First-principles data

compound & symmetry & case & theory & result & experimental value \\
\hline
InIr$_8$(100) surface & I4/mmm & 8.2 Å film & DFT-r2SCAN & electronic DOS in a window of about ±0.2 eV centered on the Fermi energy 1.374 states/eV per atom & - \\
Ti$_2$HfSe & Cmcm & - & r²SCAN+SOC & electronic DOS in a window of about ±0.2 eV centered on the Fermi energy 0.632 states/eV per atom & - \\
Ir2CoPt & P4mm & (110) surface, 5.7 Å film & DFT-PBEsol & electronic DOS in a window of about ±0.2 eV centered on the Fermi energy 1.437 states/eV per atom; spin polarization P close to the Fermi level -15.18 %; largest local spin magnetic moment μ$_{spin}$ 1.553 μB & - \\
NiPtY(10$\bar{1}$0) surface & P$\bar{6}$2m & 11.7 Å film & r²SCAN+rVV10 & electronic DOS in a window of about ±0.2 eV centered on the Fermi energy 0.662 states/eV per atom & - \\
tantalum ditelluride & R3m & ultrathin sheet, 2 layers & HSE03+SOC & electronic DOS in a window of about ±0.2 eV centered on the Fermi energy 0.576 states/eV per atom & - \\
Ni & R-3m & - & DFT-PBEsol & electronic DOS in a window of about ±0.2 eV centered on the Fermi energy 1.772 states/eV per atom; average electron speed at the Fermi level 2.189 10⁵ m/s; spin polarization P close to the Fermi level -80.59 %; largest local spin magnetic moment μ$_{spin}$ 0.665 μB & Ni (Fm-3m): ordered moment 0.62 μB (for Ni, neutron scattering) \\
BiIn$_2$Ti$_5$(100) surface & I4/mmm & 4.2 Å film & r²SCAN+rVV10 & electronic DOS in a window of about ±0.2 eV centered on the Fermi energy 1.010 states/eV per atom & - \\
Al$_4$NiIr$_2$Ru(110) surface & P4mm & 8.4 Å film & r²SCAN+rVV10 & electronic DOS in a window of about ±0.2 eV centered on the Fermi energy 0.436 states/eV per atom & - \\
Ga$_2$MnMo$_3$C$_2$(11$\bar{2}$0) surface & P3m1 & 7.5 Å film & DFT-PBEsol & electronic DOS in a window of about ±0.2 eV centered on the Fermi energy 0.654 states/eV per atom; spin polarization P close to the Fermi level -11.28 %; largest local spin magnetic moment μ$_{spin}$ 2.432 μB & - \\
Ag2In & I41/amd & (001) surface, 12.6 Å film & DFT-PBEsol & electronic DOS in a window of about ±0.2 eV centered on the Fermi energy 0.366 states/eV per atom & - \\
SnNiPd & - & thin (010)-oriented layer, about 9 Å thick (on the ordered crystal's own axes), with Ag for the outermost Pd & DFT-r2SCAN & electronic DOS in a window of about ±0.2 eV centered on the Fermi energy 0.415 states/eV per atom & - \\
W$_2$Ti$_2$C$_3$(001) surface & C2/m & 5.1 Å film & SOGGA & electronic DOS in a window of about ±0.2 eV centered on the Fermi energy 0.691 states/eV per atom & - \\
Ru$_4$NbHf$_5$ & P4/mmm & - & DFT-r2SCAN & electronic DOS in a window of about ±0.2 eV centered on the Fermi energy 0.432 states/eV per atom & - \\
Cu$_2$NiRh & R$\bar{3}$m & - & DFT-HSE06 & electronic DOS in a window of about ±0.2 eV centered on the Fermi energy 0.219 states/eV per atom; spin polarization P close to the Fermi level 20.61 %; largest local spin magnetic moment μ$_{spin}$ 1.104 μB & - \\
AlGaHf(100) surface & P4/nmm & 7.7 Å film & r²SCAN+SOC & electronic DOS in a window of about ±0.2 eV centered on the Fermi energy 0.524 states/eV per atom & - \\
MoZr$_3$C$_2$N$_2$ & Cm & - & rev-vdW-DF2 & electronic DOS in a window of about ±0.2 eV centered on the Fermi energy 0.411 states/eV per atom & - \\